First-principles data

tetragonal Zn4GeSiO8 (I-4) by GGA-PBEsol -> bulk modulus B0 130 GPa
cubic BaSrHfRuO6 (F-43m) by MACE-MPA-0 (machine-learned potential) -> average volume per atom 13.7 Å³ per atom
trigonal Tl4Ga4S3Se5 (P3m1), (0001)-plane biaxial strain: -1% by PBE+D3(BJ) (remark: doubtful: the gap is so narrow that the bands may be inverted) -> mh* (harmonic average over directions) 0.404 m_0
monoclinic PdNi3Ge4 (Pm) by GGA-PBEsol -> a-axis lattice constant 5.425 Å, length of lattice vector b 3.470 Å, c 5.875 Å, density 8.604 g/cm³, average distance from each atom to its closest neighbor 2.363 Å, lattice parameter β (conventional cell) 90.22 degrees
monoclinic ZrTa2W2Cr (C2/m) by r²SCAN -> computed energy band gap 0.00 eV
hexagonal ZnGeN2 (P-6m2) by DFT-LDA -> average volume per atom 12.3 Å³ per atom [measured: ZnGeN2 (Pna21): volume = 11.40 Å³/atom (diffraction)]
rhombohedral CdCl2 (R-3m), (0001)-plane biaxial strain: +0.75% by PET-OMat-S+D3(BJ) (machine-learned potential) -> strain-induced change in total energy 0.568 meV/atom, mean in-plane stress (negative in compression) 0.476 GPa
orthorhombic NbTi3C2Si2 (Pmm2), (010)-plane biaxial strain: -0.5% by GGA-PBEsol -> average volume per atom 13.4 Å³ per atom
Co3NiSi8 (Cmmm), -1.6% biaxial strain in the (001) plane by GGA-PBEsol -> longest Ni bond length in the first coordination shell 2.316 Å, relative change in the (001) interplanar spacing 1.248 %
rhombohedral BePdF6 (R-3), (0001)-plane biaxial strain: -2.4% by revPBE -> mh* (harmonic average over directions) 3.305 m_0
tetragonal YbTiWO6 (P4mm) by r²SCAN (remark: doubtful: the gap is so narrow that the bands may be crossed or inverted; 4f levels left out) -> computed minimum direct band gap 0.506 eV
monoclinic ZnSnO3 (C2/m) by MACE-MPA-0 (machine-learned potential) -> average volume per atom 12.8 Å³ per atom
hexagonal CrSi2, (0001)-plane biaxial strain: -0.75% by SevenNet-0 (machine-learned potential) (remark: without LO-TO splitting) -> highest Γ-point phonon frequency 354 cm⁻¹ [measured: unstrained CrSi2 (P6422): highest zone-centre phonon = 456 cm⁻¹ (single crystal, 295 K, circularly polarised Raman)]
orthorhombic VOF3 (Pnc2), (100)-plane biaxial strain: -0.75% by PBE+D3(BJ) -> average volume per atom 13.6 Å³ per atom [measured: unstrained VOF3 (P21/c): volume = 13.02 Å³/atom (183 K, diffraction)]
Ti3Co3Ge2Si (P-62m), -1% biaxial strain in the (0001) plane by GGA-PBE -> magnetization M 0.04 μB per atom
monoclinic GeTi2O6 (C2) by HSE -> computed minimum direct band gap 5.581 eV